Computed values

Formula	Space group	System	Functional	Remark	Result	expt.
Ti3Cu2	I4/mmm, no. 139	at a pressure of 4 GPa	DFT-HSE06	without LO-TO splitting	highest Γ-point phonon frequency 301 cm-1	-
zinc orthostannate	Pbam, no. 55	-	DFT-PBEsol	without LO-TO splitting	highest Γ-point phonon frequency 661 cm-1	Zn2SnO4 (inverse spinel, Fd-3m): highest zone-centre phonon 667 cm⁻¹ (ceramic, 300 K, Raman spectroscopy)
B2 YZn	-	at a pressure of 2 GPa	DFT-PBEsol	-	c44 50.63 GPa; ν_VRH 0.290; speed of sound (longitudinal, polycrystalline) 4.494 km s⁻¹; shear sound speed (polycrystalline) 2.446 km s⁻¹; Debye temperature from elastic constants 293.6 K	YZn (Pm-3m): Debye temperature 307 K (from the elastic constants, on a single crystal); YZn (Pm-3m) at ambient pressure: C44 47.3 GPa (single crystal, single-crystal measurement)
Mg3PtCu2	P4/mmm, no. 123	-	DFT-PBEsol	-	computed electronic band gap 0.0 eV	-
ilmenite-type CuVO3	R-3	-	DFT-HSE06	-	computed electronic band gap 1.7 eV	-
RbCuC2	P4/mmm, no. 123	-	LDA+SOC	without LO-TO splitting	highest Γ-point phonon frequency 1985 cm-1	RbCuC2 (P42/mmc): highest zone-centre phonon 1949 cm⁻¹ (powder, FT-Raman)
RbHgScF6	P312, no. 149	-	r2SCAN+rVV10	-	formation energy -3.1 eV atom⁻¹	-
VW	P4/nmm, no. 129	-	revTPSS	-	mean atomic volume 14 Å³/atom	-
Zr2ScAl9	P-3m1	-	DFT (LDA)	-	mean atomic volume 16 Å³/atom	-
Ti10PbSi	C2/m, no. 12	-	BLYP	-	mean density of states in a window of roughly ±0.4 eV centred on E_F 1.303 states/eV per atom	-
TaTiVSi6	Fmm2, no. 42	-	DFT-PBEsol	-	lowest Γ-point phonon frequency excluding acoustic modes (imaginary reported as negative) 114.8 cm-1; dimensionless electron–phonon coupling λ_el-ph 0.368; conduction-electron mean free path at room temperature 7.184 nm	-
Ag3BiS4	I-42m, no. 121	-	DFT (LDA)	-	formation energy -0.1 eV atom⁻¹	-
Ta2NbAsP2	Amm2, no. 38	uniaxial [001] strain of -3%	DFT-r2SCAN	-	mean atomic volume 16 Å³/atom	-
BaSr2CaPd	P4/mmm, no. 123	-	DFT-PBEsol	-	lowest Γ-point phonon frequency excluding acoustic modes (imaginary reported as negative) 36.45 cm-1; phonon contribution to the basal-plane electrical resistivity at room temperature 37.39 uOhm cm; c-axis resistivity due to electron-phonon scattering at room temperature 26.37 uOhm cm; dimensionless electron–phonon coupling λ_el-ph 0.177; conduction-electron mean free path at room temperature 9.762 nm	-
MgZnO2	P4/nmm	at 1.5 GPa	DFT-r2SCAN	-	cell parameter a 2.990 Å; cell length c 8.453 Å; mass density 5.346 g/cm³; nearest-neighbor distance averaged over all atoms 2.095 Å; distance from zinc to the closest atom in its first coordination shell 2.115 Å; distance from Zn to its farthest first-shell neighbor 2.139 Å	-
MgY2SiO6	R-3, no. 148	-	SevenNet-l3i5+D3(BJ) (machine-learned potential)	-	G_VRH 53.13 GPa; VRH-averaged elastic modulus E 144.4 GPa; c11 298.6 GPa; c12 145.9 GPa; c13 85.93 GPa; c33 304.6 GPa	-